Simulation summary

Formula; Space group; System; measured; Functional; Result
ordered Mg₀.₅Zn₀.₅O; Cm, #8; +1.2% uniaxial deformation along [010]; Mg0.5Zn0.5O (alloy, P63mc): band gap = 4.5 eV (film); TPSS; calculated lowest direct band-gap energy E_dir 1.908 eV
Co₂Ni₂PtSi₃; Pm, #6; constrained to the Co₂Ni₂GeSi₃ lattice; -; RPBE; "electronic DOS in a window of about ±0.2 eV centered on the Fermi energy 0.892 states/eV per atom; spin polarization near EF -30.02 %; highest spin magnetic moment among all atomic sites 0.806 Bohr magnetons"